crystal; symmetry; case; functional; remark; result; experimental value
monoclinic Cs3LaSc2S6; Cm, No. 8; -; DFT-PBEsol; -; "average ε∞ 5.715; polarization-averaged long-wavelength refractive index 2.391"; -
wurtzite cadmium monosulfide; P6_3mc, No. 186; uniaxial strain ∥ [0001]: -2%; DFT-PBEsol; doubtful; "average ε∞ 6.246; polarization-averaged long-wavelength refractive index 2.499"; unstrained CdS (P63mc): electronic permittivity = 5.26, refractive index = 2.44 (single crystal, at 633 nm, light polarisation listed as parallel, [100] acoustic wave)
orthorhombic SiGe2S6; Fdd2, No. 43; -; DFT-PBEsol; -; "average ε∞ 4.638; polarization-averaged long-wavelength refractive index 2.154"; -
monoclinic CdMgSSe; Pm, No. 6; -; DFT-PBEsol; -; "average ε∞ 5.487; polarization-averaged long-wavelength refractive index 2.342"; -
monoclinic InGaSSe2; Cc, No. 9; -; r2SCAN+D3(BJ)-ATM; -; "average ε∞ 6.307; polarization-averaged long-wavelength refractive index 2.511"; -
Cu8SeO3; F-43m; -; r2SCAN+D4; doubtful; "average ε∞ 8.152; polarization-averaged long-wavelength refractive index 2.855"; -
monoclinic Na2LiN9; C2/m, No. 12; -; DFT-r2SCAN; -; "average ε∞ 2.447; polarization-averaged long-wavelength refractive index 1.564"; -
Cd3STe2; Imm2; -; DFT-r2SCAN; doubtful; "average ε∞ 6.981; polarization-averaged long-wavelength refractive index 2.642"; -
Lu2O3; Pnma; -; r2SCAN+D3(BJ)-ATM; -; "average ε∞ 4.525; polarization-averaged long-wavelength refractive index 2.127"; Lu2O3 (Ia-3): electronic permittivity = 4, refractive index = 1.93 (ceramic, at 532 nm)
rock-salt BaSe; Fm-3m; -; DFT-PBEsol; -; "average ε∞ 5.492; polarization-averaged long-wavelength refractive index 2.344; birefringence n∥ − n⊥ relative to the optic axis 0.000"; electronic permittivity = 4.97 (rock-salt), refractive index = 2.268 (cubic, at 589 nm, 298 K)
wurtzite BeO; P63mc; -1% uniaxial strain along [1-100]; DFT (LDA); -; "average ε∞ 3.115; polarization-averaged long-wavelength refractive index 1.765"; unstrained BeO (P63mc): electronic permittivity = 3 (optical dielectric constant), refractive index = 1.724 (at 589 nm)
Cu2YGaSe4; I-42m; -; DFT-PBEsol; doubtful; "average ε∞ 9.169; polarization-averaged long-wavelength refractive index 3.028"; -
tetragonal GaB2N2P; I-4m2, No. 119; -; DFT-PBEsol; doubtful; "average ε∞ 7.709; polarization-averaged long-wavelength refractive index 2.776"; -
monoclinic Ca2Ga4Se3S5; Pm, No. 6; -; DFT-PBEsol; -; "average ε∞ 6.544; polarization-averaged long-wavelength refractive index 2.558"; -
monoclinic BaTaNbO6; Cm, No. 8; -; DFT-r2SCAN; -; "average ε∞ 3.775; polarization-averaged long-wavelength refractive index 1.943"; -
MgGePAs; I212121; -; DFT-PBEsol; doubtful; "average ε∞ 10.87; polarization-averaged long-wavelength refractive index 3.296"; -
orthorhombic Na2CdCl4; Cmmm, No. 65; -; DFT (LDA); -; "average ε∞ 2.855; polarization-averaged long-wavelength refractive index 1.690"; -
Cs2WO2F4; C2/m; -; DFT-PBEsol; -; "average ε∞ 2.748; polarization-averaged long-wavelength refractive index 1.658"; -
rhombohedral Mg2Zn3SSe4; R3m, No. 160; -; r2SCAN+D3(BJ); -; "average ε∞ 5.293; polarization-averaged long-wavelength refractive index 2.301; birefringence n∥ − n⊥ relative to the optic axis -0.043"; -
rhombohedral NaAg2ScCl6; R-3, No. 148; -; DFT-r2SCAN; -; "average ε∞ 3.442; polarization-averaged long-wavelength refractive index 1.855; birefringence n∥ − n⊥ relative to the optic axis 0.007"; -
cubic lanthanum aluminium oxide; -; -; PBEsol+D3(BJ); -; "average ε∞ 4.848; polarization-averaged long-wavelength refractive index 2.202; birefringence n∥ − n⊥ relative to the optic axis 0.000"; "LaAlO3 (R-3c): refractive index = 2 (at 1240 nm, spectroscopic ellipsometry); LaAlO3 (phase not stated): electronic permittivity = 4"
orthorhombic Mg2Cd3ZnSe6; C222, No. 21; -; DFT-PBEsol; doubtful; "average ε∞ 6.482; κl,avg (300 K) 5.182 W m-1 K-1; average lattice thermal conductivity of the isotopically pure crystal at 300 K 5.284 W m-1 K-1; polarization-averaged long-wavelength refractive index 2.546"; -
Rb2InBiBr4Cl2; P1; -; DFT-PBEsol; doubtful; "average ε∞ 5.042; polarization-averaged long-wavelength refractive index 2.245"; -
monoclinic LaSO3Cl; P2_1/m, No. 11; -; DFT-PBEsol; -; "average ε∞ 2.981; polarization-averaged long-wavelength refractive index 1.727"; -